r2SCAN run on ZrWC₂(112̄0) surface [P6̄m2], 9.3 Å slab finished: work function φ = 3.78 eV
HSE06@PBE run on MgZn₂O₃ [P3m1] finished: theoretical band gap = 2.94 eV [experimental value: MgZn2O3 (alloy, P63mc): band gap = 3.99 eV (film, optical transmission)]
vdW-DF-C09 run on CrB-type NbB(0 0 1) surface, 6.3 Å slab finished: work function φ = 3.51 eV [experimental value: NbB (Cmcm): work function = 3.61 eV (298 K)]
PBEsol run on GeZrO₄ [Cmmm] finished: average volume per atom = 11.1 Å^3/atom [experimental value: GeZrO4 (I41/a): volume = 10.41 Å³/atom (diffraction)]
PBEsol run on HfSn(0 0 1) surface [P2₁3], 8.4 Å slab finished: work function φ = 3.96 eV
optB88-vdW run on Al₂Cu [P3̄m1], zinc-for-aluminum substitution (ZnAl), 1 out of 18 (remark: doubtful: it includes the strain energy of another functional's geometry) finished: energy of substitution = 0.28 eV
PBEsol run on Ca₂AgGe(0 1 0) surface [Amm2], 7.7 Å slab finished: average nearest-neighbor distance ⟨dNN⟩ = 2.812 angstrom, vertical distance between the film's topmost and bottommost nuclei = 5.997 angstrom, separation of the closest pair of atoms = 2.499 angstrom
PBEsol run on Y₂PCl₃ [P4/mmm] (remark: doubtful) finished: density of electronic states g(E) within roughly 0.4 eV on either side of the Fermi level = 0.230 states/eV per atom